Computed values

r2SCAN+rVV10 with HSE06 band edges gives HgCdTe2(100) [zincblende (110)] on an InS(100) substrate, fit 2 a VBO (HgCdTe2 − InS) of 1.18 eV and a CBO (HgCdTe2 − InS) of -0.273 eV.
r2SCAN+rVV10 predicts that the Ir4Si5(001)/cubic ZnS(110) interface has a shortest interatomic distance across the interface of 2.15 Å and an interface dipole of -0.133 eV.
r2SCAN+rVV10 predicts that the Li2O(111)/Nb2O5(100) interface has an interfacial work of separation of 1.14 J/m2, a shortest interatomic distance across the interface of 1.88 Å and an interface dipole of -3.19 eV.
r2SCAN+rVV10 predicts that the CuS(0001)/Ru(0001) interface has an interfacial work of separation of 2.64 J/m2, a shortest interatomic distance across the interface of 2.33 Å and a work function of CuS minus that of Ru of 0.402 eV.
r2SCAN+rVV10 with HSE06 band edges predicts that BeS(110) on a BiGaO3(100) substrate has a VBO (BeS − BiGaO3) of 0.754 eV and a CBO (BeS − BiGaO3) of 1.89 eV.
r2SCAN+rVV10 predicts that the Mo(110)/BaO(100) interface (remark: this method failed a lab check: work of separation) has an interfacial work of separation of 1.17 J/m2.
r2SCAN+rVV10 predicts that the ScPd3(111)/SrMg2As2(0001) interface, fit 2 has a shortest interatomic distance across the interface of 2.43 Å and an interface dipole of 1.53 eV.
r2SCAN+rVV10 predicts that the Ta(110)/ZnSiAs2(101) interface (remark: this method failed a lab check: work of separation) has an interfacial work of separation of 2.76 J/m2.
r2SCAN+rVV10 gives the NbP(001)/CaMnO3(010) interface a shortest interatomic distance across the interface of 2.07 Å and an interface dipole of -1.77 eV.
r2SCAN+rVV10 with HSE06 band edges gives the β-W(110)/ScAlN2(110) [wurtzite (10-10)] interface, fit 2 (remark: this method failed a lab check: a barrier's change between two metals on one substrate) a Schottky barrier height for electrons of 1.40 eV and a Schottky barrier height for holes of 2.81 eV.
r2SCAN+rVV10 predicts that the Ba2BiSbO6(10-11)/AlGaN2(010) [wurtzite (10-10)] interface has an interfacial work of separation of 1.48 J/m2, a shortest interatomic distance across the interface of 1.90 Å and an interface dipole of -2.18 eV.
r2SCAN+rVV10 predicts that the Co2B(110)/TiSi(001) interface has an interfacial work of separation of 3.96 J/m2, a shortest interatomic distance across the interface of 2.22 Å and a work function of Co2B minus that of TiSi of 0.714 eV.
r2SCAN+rVV10 with HSE06 band edges gives the 2D heterostructure SnO/W0.75Mo0.25Se2 (remark: this method failed a lab check: barrier for holes) a VBO (W0.75Mo0.25Se2 − SnO) of 0.818 eV.
HSE06+SOC predicts that the Cd0.4375Hg0.5625Te/Cd0.375Hg0.625Te heterojunction (substrate: CdTe(001)) has a CBO (Cd0.375Hg0.625Te − Cd0.4375Hg0.5625Te) of -0.0757 eV, a VBO (Cd0.4375Hg0.5625Te − Cd0.375Hg0.625Te) of -0.0302 eV, a calculated band gap Eg of Cd0.4375Hg0.5625Te of 0.315 eV and a calculated band gap Eg of Cd0.375Hg0.625Te of 0.210 eV.
r2SCAN+rVV10 with HSE06 band edges gives the LaSe(100)/YF3(010) interface (remark: this method failed a lab check: a barrier's change between two metals on one substrate) a Schottky barrier height for electrons of 1.86 eV and a Schottky barrier height for holes of 8.45 eV.
r2SCAN+rVV10 predicts that the Nb2AlC(0001)/GaGeTe(0001) interface (remark: this method failed a lab check: work of separation) has an interfacial work of separation of 1.61 J/m2.
In experiments on ZnGeN2 (Pna21), the band gap is 3.2 eV (powder, diffuse reflectance at room temperature). an optimally tuned hybrid with spin-orbit coupling predicts that orthorhombic ZnGeN2 (Pna21) has a calculated bandgap energy of 3.58 eV.
r2SCAN+rVV10 predicts that the cubic SrZrO3(100)/KMgF3(100) interface has an interfacial work of separation of 2.10 J/m2, a shortest interatomic distance across the interface of 1.96 Å and an interface dipole of -0.499 eV.
r2SCAN+rVV10 with HSE06 band edges gives Im-3m Nb(100) on I-42d CaGeN2(110) (remark: this method failed a lab check: a barrier's change between two metals on one substrate) a Schottky barrier height for electrons of 1.96 eV and a Schottky barrier height for holes of 2.05 eV.
r2SCAN with HSE06 band edges predicts that Sr in contact with Cd2SeTe(110) (remark: this method failed a lab check: a barrier's change between two contacts on one III–V crystal; this method failed a lab check: a barrier's change between two nitrides or other such compounds on Si or Ge) has a Schottky barrier height for electrons of -0.496 eV and a Schottky barrier height for holes of 1.59 eV.
r2SCAN+rVV10 with HSE06 band edges predicts that Fm-3m NaCl(100) on Immm Rb2PtS2(011), fit 3 has a VBO (NaCl − Rb2PtS2) of -3.80 eV and a CBO (NaCl − Rb2PtS2) of 0.471 eV.
r2SCAN gives bismutocolumbite (bismuth orthoniobate) a G-modulus of 35 GPa and a Young's modulus (Y) of 92 GPa.
r2SCAN+rVV10 predicts that Fm-3m SrO(100) on P63/mmc BN(0001) has an interfacial work of separation of 0.370 J/m2, a shortest interatomic distance across the interface of 3.21 Å and an interface dipole of 0.296 eV.
r2SCAN+rVV10 with HSE06 band edges predicts that MgI2 on PbFI has a CBO (MgI2 − PbFI) of 1.62 eV.